Task: estimate the r2SCAN result for In₇P₂As₅ in #160.
Answer: formation energy per atom -0.4 eV/atom

Task: estimate the PET-OMat-S (machine-learned potential) result for a neutral missing germanium atom in GeSi₅ in #12 (36-atom cell, Ge-rich growth conditions).
Answer: ΔE_f 3.4 eV

Q: What does PBEsol give for a neutral missing silicon atom (8-fold site) in TiTaSiGe in #25 (simulation box of 32 atoms)?
A: The average outward relaxation of the first-neighbor shell around the defect is -0.065 Å and the maximum atomic displacement in the host lattice is 0.163 Å.

Task: estimate the LDA+SOC result for a 2D sheet of TaS₂ in #166 (1 monolayer).
Answer: work function 5.3 eV
In experiments on TaS2 (P63/mmc), the work function is 5.6 eV.

Task: estimate the PET-OMAD-S (machine-learned potential) result for AgInI₂ in #140.
Answer: formation energy per atom -0.4 eV/atom

Task: estimate the optB86b-vdW result for a neutral germanium-on-cobalt antisite defect (6-fold site) in Ti₄Co₇Ge₆ in #229 (34-site supercell, all Δμ = 0 relative to the elemental phases) (remark: doubtful: it includes the strain energy of another functional's geometry).
Answer: ΔE_f 4.6 eV

Q: What does r2SCAN give for TaNbO₅ in #71?
A: The calculated widest band gap in the vicinity of the Fermi level is 2.304 eV and the calculated HOMO-LUMO energy gap ΔE_HL is 2.304 eV.

Q: What does r2SCAN give for a 2D sheet of In₂Sb₂TeSe₅ (remark: doubtful)?
A: The ionization energy is 5.9 eV.

Q: What does PBE give for the (010) surface of PdNiGeSi in Pmn21 (17.2 Å film)?
A: The DOS near E_F (about ±0.2 eV) is 0.417 states/eV per atom.

Task: estimate the vdW-DF-C09 result for the (010) surface of Ti2SiGe in Cmmm (4.3 Å film).
Answer: work function 3.5 eV

Q: What does PBE+D3(BJ) give for a 2D sheet of BiInSe₃ in #160 (1 monolayer)?
A: The electron band mass is 0.14 m0.

Q: What does PBEsol give for Li4As3PSe8 in Cm?
A: The ΔE_mix vs. C2/m LiAsSe₂ and C2/m LiPSe₂ is 0.751 meV/atom.

Q: What does LDA give for a (112̄0)-oriented CdHgTe₂ surface in #156 (6.9-Å-thick slab) (remark: doubtful: it includes the strain energy of another functional's geometry)?
A: The γ_surf is 0.3 J/m^2.

Q: What does PBEsol give for ZrPbGeSiO₈ in #82?
A: The atomic volume is 11 Å³/atom.

Task: estimate the LDA result for a neutral missing arsenic atom (site 2 of 3) in Al₂AsSb in #156 (48-site supercell, all Δμ = 0 relative to the elemental phases) (remark: doubtful: it includes the strain energy of another functional's geometry).
Answer: ΔE_f 3.8 eV

Q: What does PBEsol give for a substitutional fluorine impurity at the oxygen site (next to 1 Si) in SnSiO₄ in #65 (25% F doping, +0.8% biaxial strain in the (001) plane ({001} in the parent tetragonal cell))?
A: The cell length a is 6.329 Å, the lattice constant b is 6.487 Å, the c is 2.977 Å, the mean nearest-neighbor distance d_NN of the dopant site is 1.685 Å and the change in cell volume per atom is 1.249 %.

Task: estimate the PBE result for a (001)-oriented Fe surface in #225 (8.5-Å-thick slab) (remark: doubtful).
Answer: DOS near E_F (about ±0.2 eV) 2.213 states/eV per atom

Task: estimate the PET-OMAD-S (machine-learned potential) result for a (110)-oriented SrHg surface in #221 (14.2-Å-thick slab).
Answer: γ_surf 0.4 J/m^2

Task: estimate the r2SCAN result for a neutral missing oxygen atom (site 4 of 4) in WRu₃O₈ in #47 (24-site supercell, all Δμ = 0 relative to the elemental phases) (remark: doubtful: the cells may differ in a second way, such as a distortion that only some of them made, so their differences needn't come from the stated change).
Answer: ΔE_f 4.8 eV

Q: What does B3PW91 give for γ-CuI in #216?
A: The calculated bandgap is 2.5 eV.
As measured, CuI (F-43m) has a band gap of 2.95 eV (sphalerite, 298 K, direct).

Task: estimate the PBE+D3(BJ) result for Nb₂Br₅Cl₃ in #8.
Answer: mean Cl NN distance 2.510 Å and mean Br NN distance 2.487 Å

Q: What does vdW-DF give for a substitutional potassium impurity at the barium site (site 1 of 2) in Ba₃HfTi₂O₉ in #25 (1 out of 6) (remark: doubtful)?
A: The total spin magnetic moment of the cell is 0.000 Bohr magnetons and the highest spin magnetic moment among all atomic sites is 0.000 Bohr magnetons.

Task: estimate the PBEsol result for a (100)-oriented film of InBi (ca. 7 Å thick, outermost bismuth exchanged for arsenic).
Answer: calculated bandgap 0.0 eV

Q: What does PBE give for Ge substituting for Si (site 1 of 2) in HfZrSi2O8 in I-4 (1 in 4)?
A: The substitutional energy is 3.2 eV.